First-principles data

MnV2O4 [I4_1/amd, no. 141] by r2SCAN-L (remark: not the ground state) → spin polarisation near the Fermi level 94.80 %, highest spin moment of any atom 4.397 μ_B [experiment: MnV2O4 (Fd-3m): ordered moment 4.2 μB (for Mn, roughly, at 5 K, by neutron diffraction, on a powder)]
Sr5Ir3O12 [P-62m], Ru substituting for Ir, 1 in 6 by DFT-r2SCAN → spin polarisation near the Fermi level -8.38 %, net spin magnetic moment per cell 0.272 μ_B, highest spin moment of any atom 1.205 μ_B
VGa3(100) slab [I4/mmm, no. 139], 3.7 Å film by DFT-HSE06 (remark: doubtful) → spin polarisation near the Fermi level -16.51 %
MgVF6 [R-3, no. 148], chlorine on the fluorine site, 1 in 24 by SOGGA → spin polarisation near the Fermi level 99.06 %, net spin magnetic moment per cell 4 μ_B, highest spin moment of any atom 0.975 μ_B
Ir2ZnAl, (110) surface slab, about 13 Å thick, with Co for the outermost Ir by DFT-r2SCAN → spin polarisation near the Fermi level -13.46 %, highest spin moment of any atom 1.645 μ_B
Ni13Au3 [Amm2] by TM (remark: doubtful: the average over energy may be far from the value at the Fermi level itself, and can even change the other way) → spin polarisation near the Fermi level -69.35 %
6H-BaRuO3, titanium on the ruthenium site (site 2 of 2), 1 in 6 by DFT-r2SCAN → spin polarisation near the Fermi level -28.95 %, highest spin moment of any atom 1.479 μ_B
RuCu3O6 [R-3], Mn substituting for Ru (site 1 of 2), 1 in 4 by DFT-r2SCAN → spin polarisation near the Fermi level -18.66 %, net spin magnetic moment per cell 4.981 μ_B, highest spin moment of any atom 2.547 μ_B
NiCu5 [P-3m1], (11-20) surface, 3.8 Å film by DFT-PBEsol → spin polarisation near the Fermi level -27.25 %, highest spin moment of any atom 0.565 μ_B
CoCu3 [P-6m2], (11-20) surface, 7.5 Å film by AM05 (remark: doubtful) → spin polarisation near the Fermi level -46.76 %
ZrNb2MoS8 [P3m1, no. 156], neutral molybdenum on the niobium site (site 2 of 2), 36-atom cell by r2SCAN+rVV10 → spin polarisation near the Fermi level -17.69 %
Ti5Co3Al2(101) slab [P4/mmm, no. 123], 11.3 Å film by DFT-PBEsol → spin polarisation near the Fermi level 0.70 %, highest spin moment of any atom 0.576 μ_B
Ni7Si [Fm-3m, no. 225], indium on the silicon site, 1 in 4 by rVV10 (remark: doubtful: the average over energy may be far from the value at the Fermi level itself, and can even change the other way) → spin polarisation near the Fermi level -40.23 %
FeSi [Pm-3m, no. 221], silver on the iron site, 12.5% Ag by HISS → spin polarisation near the Fermi level -25.84 %, net spin magnetic moment per cell 11.43 μ_B, highest spin moment of any atom 2.084 μ_B
Ir4Cu3O12 [Im-3], Rh substituting for Ir, 1 in 8 by DFT-PBEsol (remark: doubtful) → spin polarisation near the Fermi level 1.33 %, net spin magnetic moment per cell 1.359 μ_B
Co2Ag2Cu(11-20) slab [R3m, no. 160], 8.0 Å film by DFT-PBEsol (remark: doubtful) → spin polarisation near the Fermi level -60.98 %
Pd2In3 [P-3m1, no. 164], iron on the palladium site, 1 in 12 by DFT-PBEsol → spin polarisation near the Fermi level -12.21 %, net spin magnetic moment per cell 1.711 μ_B, highest spin moment of any atom 1.842 μ_B
CaCo4In6 [I-42m], (001) surface, 9.5 Å film by DFT-r2SCAN (remark: doubtful) → spin polarisation near the Fermi level 1.07 %
Sc4TiIn5(110) slab [P4/mmm, no. 123], 8.8 Å film by DFT-r2SCAN → spin polarisation near the Fermi level -40.63 %
ErPt2 Laves phase, zirconium on the erbium site, 1 in 8 by DFT-HSE06 (remark: not the ground state) → spin polarisation near the Fermi level -0.96 %, highest spin moment of any atom 3.042 μ_B
Ti3FeAl3Si2 [P31m], neutral Fe-on-Ti antisite, 27-atom cell by DFT-HSE06 → spin polarisation near the Fermi level -2.02 %, highest spin moment of any atom 3.004 μ_B
RhNiCuZn(110) slab [F-43m, no. 216], 6.1 Å film by vdW-DF-cx (remark: doubtful: the smearing may have much effect on the result) → spin polarisation near the Fermi level -6.30 %, highest spin moment of any atom 0.061 μ_B
Ti5Mn4Co [P4/mmm], neutral Co vacancy, 40-atom cell by DFT-PBEsol → spin polarisation near the Fermi level -24.96 %
Fe3Co2Ni7(001) slab [C2, no. 5], 12.1 Å film by DFT-PBEsol (remark: doubtful) → spin polarisation near the Fermi level -64.15 %